Calculated properties

[vdW-DF-cx] rhombohedral ScAuSe₂ (space group R3̄m): heat of formation = -1.0 eV/atom
[DFT-r2SCAN] tetragonal InGa₆Sb₇ (space group I4̄m2): heat of formation = -0.2 eV/atom
[DFT-PBEsol] hexagonal RbZnAs (space group P6̄m2): volume = 28 Å³/atom
[DD-RSH-CAM] rhombohedral scandium(III) sulfide (space group R3̄): calculated electronic band gap = 2.8 eV [observed: Sc2S3 (Fddd): band gap 2.8 eV]
[DFT-PBEsol] orthorhombic W₂Mo₂Ru₃Pt (space group Cmm2): bulk modulus B = 316 GPa
[DFT-r2SCAN] Co2AuCu (space group P4/mmm): magnetic moment = 1.0 Bohr magnetons per atom
[N12] calcium oxide, +0.8% biaxial strain parallel to (111) (remark: without LO-TO splitting): maximum zone-center phonon frequency (no LO-TO splitting) = 258 cm-1 [observed: unstrained CaO (Fm-3m): highest zone-centre phonon 295 cm⁻¹ (infrared dielectric response)]
[DFT-HSE06] Cs4BeAs2 (space group R-3m), on the lattice of Cs4BeP2: calculated min. direct gap = 2.006 eV